Compound	Space group	Case	Functional	Remark	Result	lab value
Li₂BaSrF₆	P4/mmm	cadmium-on-lithium substitution (CdLi), 25% Cd	PBEsol	-	lattice constant a 3.898 Å; c lattice constant 9.835 Å; avg. dopant–NN distance (6 neighbors) 2.479 Å; change in average atomic volume 26.50 %	-
Cr₂In	I4/mmm	(110) surface plane, 6.4 Å film	r²SCAN+rVV10	doubtful: it includes the strain energy of another functional's geometry	γ_surf 1.90 J/m²	-
zinc silicon phosphide	R3m	(112̄0) surface plane, 5.7 Å film	PBE	-	D(E) averaged from about 0.2 eV below to about 0.2 eV above E_F 0.397 states/eV per atom	-
zirconium diselenide	P2₁/c	(100) surface plane, 12.8 Å film	LDA	-	electron affinity χ 5.42 eV	ZrSe2 (P-3m1): electron affinity 5.02 eV ((001) face, photoemission threshold minus known band gap)